Calculated properties

[MACE-MPA-0 (machine-learned potential)] Ba2LaTaO6 (R-3), +0.8% uniaxial strain along [1-100] (remark: without LO-TO splitting): highest zone-center phonon frequency = 736 cm-1
[MACE-MPA-0 (machine-learned potential)] CuSO4 (I-4, No. 82), cell parameters taken from AgSO4 (remark: doubtful: it relaxed to a cell whose proportions differ from the given one's by over 8%; without LO-TO splitting): highest zone-center phonon frequency = 942 cm-1; vs measured: unstrained CuSO4 (Pnma): highest zone-centre phonon 1195 cm⁻¹ (powder, Raman)
[HSE06] Ir4P4Te3S (R3), +3% biaxial strain in the (0001) plane (remark: without LO-TO splitting): highest zone-center phonon frequency = 399 cm-1
[HSE12s] rubidium lithium iridium chloride Rb2LiIrCl6 (I4/m, No. 87) (remark: doubtful; without LO-TO splitting): highest zone-center phonon frequency = 340 cm-1
[r2SCAN] Cu3PS4 (Pmn21, No. 31), -1.6% equibiaxial strain in (001) (remark: without LO-TO splitting): highest zone-center phonon frequency = 511 cm-1; vs measured: unstrained Cu3PS4 (Pmn21): highest zone-centre phonon 539 cm⁻¹ (298 K, A' mode, IR and Raman)
[PBEsol0+SOC] fergusonite NbLuO4, +1% equibiaxial strain in (001) (remark: without LO-TO splitting): highest zone-center phonon frequency = 835 cm-1
[r2SCAN] TiMoPtAl3 (Amm2) (remark: without LO-TO splitting): highest zone-center phonon frequency = 375 cm-1
[PBEsol] L12 Co3Ti, -1.2% equibiaxial strain in (110) (remark: doubtful: the cells may be in different spin or electronic states, so their differences needn't come from the stated change; without LO-TO splitting): highest zone-center phonon frequency = 298 cm-1
[r2SCAN] Rb4CsH5 (R-3m) (remark: without LO-TO splitting): highest zone-center phonon frequency = 745 cm-1
[MACE-MPA-0 (machine-learned potential)] Co3ZnC (Pm-3m) (remark: without LO-TO splitting): highest zone-center phonon frequency = 549 cm-1
[PBEsol] ScAlO3 (Pm-3m) (remark: without LO-TO splitting): highest zone-center phonon frequency = 873 cm-1
[PBEsol] BaMgSe2O6 (R-3) (remark: without LO-TO splitting): highest zone-center phonon frequency = 782 cm-1
[PBEsol] WGe2 (I4/mmm), +1.5% uniaxial strain along [100] (remark: without LO-TO splitting): highest zone-center phonon frequency = 269 cm-1
[HSE06] AuCuTlRbI4 (C2, No. 5), under uniaxial strain of -0.5% in the [100] direction (remark: without LO-TO splitting): highest zone-center phonon frequency = 242 cm-1
[r2SCAN] WCu2 intermetallic (P6/mmm, No. 191), cell parameters taken from TiCu2 (remark: without LO-TO splitting): highest zone-center phonon frequency = 256 cm-1
[PET-MAD-S 1.6 (machine-learned potential)] vanadium tungsten nitride V2W3N5 (P-6m2, No. 187) (remark: without LO-TO splitting): highest zone-center phonon frequency = 559 cm-1